We ran LAK on Na2In2GeS6 (Cc, no. 9) and found that its V/N is 25.9 Å3/atom. In the lab, it shows a volume of 25.07 Å³/atom (293 K, diffraction). When cubic perovskite strontium germanate is calculated with SCAN, the formation energy is -2.43 eV per atom. When orthorhombic ZnSb (Pbca) is calculated with OFR2, the modulus of elasticity in shear (isotropic) is 34.9 GPa, the Young's modulus (isotropic average) is 87.1 GPa, the isotropic Poisson ratio ν is 0.248, the elastic stiffness coefficient c11 is 104 GPa, the elastic stiffness coefficient c12 is 34.9 GPa and the elastic stiffness coefficient c13 is 34.4 GPa. As measured, ZnSb (Pbca) has a shear modulus of 32.2 GPa (at 300 K, from ultrasonic elastic constants), a Young's modulus of 80.6 GPa (single crystal, 300 K, Hill average of ultrasonic elastic constants) and a Poisson's ratio of 0.253 (single crystal, 300 K, Hill average of ultrasonic elastic constants). We ran SCAN on spinel cadmium chromium selenide and found that its formation energy is -0.81 eV per atom. When manganese tetraboride (P2_1/c, no. 14) is calculated with rev-vdW-DF2, the modulus of elasticity in shear (isotropic) is 239 GPa, the Young's modulus (isotropic average) is 557 GPa, the isotropic Poisson ratio ν is 0.164, the elastic stiffness coefficient c11 is 526 GPa, the elastic stiffness coefficient c12 is 90.3 GPa and the elastic stiffness coefficient c13 is 104 GPa. We ran MS2 on chromium(II) sulfide (C2/c, no. 15) and found that its a is 3.852 Å, its unit cell dimension b is 5.867 Å, its length of lattice vector c is 6.005 Å and its interaxial angle β is 101.58 deg. When cadmium tetraphosphide (P2_1/c, no. 14) is calculated with B3LYP, the theoretical minimum direct energy gap is 1.95 eV. As measured, it has a band gap of 1.0 eV (monoclinic). When CuSCN (Pbca) is calculated with SCAN, the a is 6.553 Å, the unit cell dimension b is 10.934 Å and the length of lattice vector c is 7.127 Å. In experiments on it, a = 6.662, b = 10.994, c = 7.224 Å (diffraction, on the paper's own axes).